Simulation summary

Al₅Ni₂RuCo₂ [No. 99], [001] axis strained uniaxially by -3% | DFT (PBEsol) | computed bandgap energy: 0.00 eV
L12 Al₃Ti, -0.75% equibiaxial strain in (001) | DFT (PBEsol) | density of states within about 0.2 eV of the Fermi energy: 0.588 states/eV per atom | average vF: 5.201 10⁵ m/s | ΔE vs. the undeformed cell: 1.445 meV/atom | mean in-plane stress σ∥ (positive = tensile): -1.754 GPa
RuTaSc [No. 47] | DFT (r2SCAN) | crystallographic density Dx: 10.47 g/cm³ | avg. NN distance rNN: 2.765 Å | lattice parameter along the a axis: 4.469 Å | b lattice parameter: 4.567 Å | unit cell dimension c: 10.16 Å | average distance from the Ta site to its first coordination shell: 2.933 Å
InAlBaPo₄ [No. 23] | DFT (r2SCAN) | lattice parameter along the a axis: 7.115 Å | b lattice parameter: 8.746 Å | unit cell dimension c: 8.941 Å | crystallographic density Dx: 6.656 g/cm³ | avg. NN distance rNN: 2.907 Å
Ga₃In₃PSb₅ [No. 25] | TPSS (remark: doubtful: it includes the strain energy of another functional's geometry) | formation energy per atom: 0.02 eV/atom
ZnCd₅S₃Se₃ [No. 156], -1.5% equibiaxial strain in (101̄0) | AM05 | hole eff. mass (directional harmonic avg.): 0.290 m₀
zinc-blende BeS [F-43m], +0.75% biaxial strain in the (111) plane | DFT (PBEsol) | CBM effective mass: 0.36 m₀
ZnCd₅STe₅ [No. 25] | DFT (r2SCAN) | atomic volume: 32.3 Å^3/atom
Sn₃N₄ [No. 62] | DFT (PBEsol) | lowest optical phonon frequency at Γ (imaginary shown as negative): -76.78 cm⁻¹
BiTe [P63/mmc] | WC (remark: doubtful) | density of states within about 0.2 eV of the Fermi energy: 0.822 states/eV per atom
Fe5Ni6Al [Immm] | EAM (force field) | atomic volume: 11.7 Å^3/atom
SmOBr [No. 166] | DFT (PBEsol) | crystallographic density Dx: 6.201 g/cm³ | avg. NN distance rNN: 2.513 Å | lattice parameter along the a axis: 3.897 Å | unit cell dimension c: 30.08 Å | mean distance between the bromine site and the 10 closest atoms: 3.456 Å [experiment: SmOBr (P4/nmm): density = 6.616 g/cm³]
Ti17O47 [P2/m] | DFT (PBEsol) | net magnetic moment μ: 0.41 μB per atom
HAlTeO₅ [No. 15] | hybrid DFT (HSE06) (remark: doubtful) | hole eff. mass (directional harmonic avg.): 3.611 m₀
AlGa₅N₆ [No. 25] | DFT (PBEsol) | computed min. direct gap: 2.020 eV
Ga2PAs [Cm], +1% biaxial strain in the (010) plane | PET-OMat-S (machine-learned potential) | ΔE vs. the undeformed cell: 1.986 meV/atom | mean in-plane stress σ∥ (positive = tensile): 1.431 GPa
CuGePSe [No. 160], +1.5% equibiaxial strain in (101̄0) | r2SCAN-L | density of states within about 0.2 eV of the Fermi energy: 0.160 states/eV per atom | average vF: 3.620 10⁵ m/s
C₃H₉ClSi [No. 11], +2% equibiaxial strain in (100) | HSE06+BSE | electron–hole binding energy of the lowest direct excitonic state: 1.626 eV | spectral position of the lowest-energy bright exciton: 5.572 eV | refractive index at 589 nm including excitonic effects: 1.681
Ga3Se2S [P3m1] | rev-vdW-DF2 | CBM effective mass: 0.14 m₀
BaGeAs₂O₈ [No. 12], -0.8% equibiaxial strain in (001) | PET-OMAD-S+D3(BJ) (machine-learned potential) | ΔE vs. the undeformed cell: 0.979 meV/atom | mean in-plane stress σ∥ (positive = tensile): -1.460 GPa
ordered TiTaTe₀.₂₅Se₀.₇₅ [No. 107] | HSE06+D3(BJ) | density of states within about 0.4 eV of the Fermi energy: 0.416 states/eV per atom
ordered Cu₂Zn₀.₅Hg₀.₅GeSSe₃ [No. 8] | DFT (r2SCAN) | lattice parameter along the a axis: 11.01 Å | b lattice parameter: 7.943 Å | unit cell dimension c: 7.916 Å | crystallographic density Dx: 5.771 g/cm³ | avg. NN distance rNN: 2.344 Å | lattice angle β of the conventional cell: 90.36 deg
Mo₂W₃Ta₂ [No. 166], +2% equibiaxial strain in (0001) | DFT (PBEsol) | density of states within about 0.2 eV of the Fermi energy: 0.419 states/eV per atom | ΔE vs. the undeformed cell: 16.66 meV/atom | mean in-plane stress σ∥ (positive = tensile): 8.282 GPa
W3VSi8 [Cmmm] | MACE-MPA-0 (machine-learned potential) | lowest optical phonon frequency at Γ (imaginary shown as negative): 117.2 cm⁻¹
C₄H₅N₂O₃P [No. 14], P = 2 GPa | r2SCAN+D3(BJ) | first-shell N bond distance (max.): 1.342 Å | dilatation ΔV/V: -11.97 %
In2SeS [P-6m2] | rev-vdW-DF2 | computed bandgap energy: 0.41 eV
Na2MgSnS4 [I-42m] | BLYP+D3 | CBM effective mass: 0.33 m₀
Ba2PtCu [P21/m] | DFT (PBEsol) (remark: without LO-TO splitting) | maximum zone-center phonon frequency (no LO-TO splitting): 145 cm⁻¹
LuNiF5 [C2/c] | WC | net magnetic moment μ: 0.29 μB per atom
Al₈Pt₃Pd [No. 221] | DFT (PBEsol) | power reflection coefficient at 589 nm: 83.34 % | extinction coefficient at 589 nm: 3.269 | extinction coefficient at 193 nm: 1.304
CaC₂-III | PET-MAD-S 1.6 (machine-learned potential) | atomic volume: 16.5 Å^3/atom [experiment: CaC2 (P-1): volume = 16.32 Å³/atom (diffraction)]
Zn₄Au₄Pt [No. 139] | DFT (r2SCAN) | crystallographic density Dx: 14.63 g/cm³ | avg. NN distance rNN: 2.710 Å | lattice parameter along the a axis: 8.768 Å | unit cell dimension c: 3.673 Å | mean distance between the zinc site and the 12 closest atoms: 2.800 Å